Formula; Space group; System; Functional; Remark; Result; experimental value
Ni2CuIn3; Cmmm; -; MACE-MPA-0 (machine-learned potential); -; cell volume per atom 18.1 Å³ per atom; -
BSiSbN4; R3; -; HSE06+BSE; -; "exciton binding energy (lowest direct state) 0.867 eV; energy of the lowest optically active exciton 3.407 eV; 589 nm refractive index with excitonic contributions included 2.094"; -
cadmium metastannate (CdSnO3); R3c; -; r2SCAN+D3(BJ); -; cell volume per atom 12.3 Å³ per atom; -
Zn2SbTe; Amm2; -; MACE-MPA-0 (machine-learned potential); -; lowest optical phonon frequency at Γ (imaginary shown as negative) 46.65 cm^-1; -
YFBr2; P63/mmc; -; HSE06+D3; without LO-TO splitting; highest phonon wavenumber at q = 0 (without LO–TO splitting) 343 cm^-1; -
MgHfAg2; Fm-3m; -; DFT-PBEsol; -; E_form -0.12 eV atom⁻¹; -
In4AlN4Sb; R3m; -; DFT-HSE06; doubtful: it includes the strain energy of another functional's geometry; E_form -0.10 eV atom⁻¹; -
CaMn2As2; P-3m1; +3% biaxial strain in the (0001) plane, other dimensions held; DFT-r2SCAN; not the ground state; "average DOS within approximately ±0.2 eV of the Fermi level 0.201 states/eV per atom; spin polarization P close to the Fermi level -60.39 %; largest atomic spin magnetic moment 4.527 μB; strain energy 17.14 meV per atom; average in-plane stress (tensile positive) 3.909 GPa"; -
Li2MgCdBiSb; Pmm2; +1.8% shear strain between [001] and [100]; PET-MAD-S 1.6 (machine-learned potential); -; "strain energy 0.766 meV per atom; shear stress 0.531 GPa"; -
ZrNi2Ge; P6_3/mmc; -; DFT-HSE06; -; average DOS within approximately ±0.2 eV of the Fermi level 0.546 states/eV per atom; -
BaO; P63/mmc; -; SevenNet-0 (machine-learned potential); without LO-TO splitting; highest phonon wavenumber at q = 0 (without LO–TO splitting) 245 cm^-1; BaO (Fm-3m): highest zone-centre phonon = 146 cm⁻¹ (infrared TO mode)
Fe6Ga3Al2V; Immm; -; TASK; doubtful; "average DOS within approximately ±0.4 eV of the Fermi level 0.863 states/eV per atom; spin polarization P close to the Fermi level -64.33 %; largest atomic spin magnetic moment 2.390 μB"; -
C15 NdIr2; -; -; DFT-PBEsol; -; total magnetic moment per atom 0.99 μ_B/atom; saturation moment per atom = 0.533 μB (MgCu2 type, 0 K)
CsCl-type potassium hydride; -; -; DFT-HSE06; -; "density ρ 1.708 g cm⁻³; mean nearest-neighbour (NN) spacing 2.937 Å; a-axis length 3.391 Å; K-site bond length averaged over the 8 nearest neighbours 2.937 Å"; KH (Fm-3m): density = 1470 kg/m³ (298 K)
BaSrGe4As4; P2/m; on the lattice of BaSrGe4P4; DFT-HSE06; -; theoretical VBM–CBM gap 0.00 eV; -
In5PAs4; I-4m2; -; DFT-r2SCAN; without LO-TO splitting; highest phonon wavenumber at q = 0 (without LO–TO splitting) 306 cm^-1; -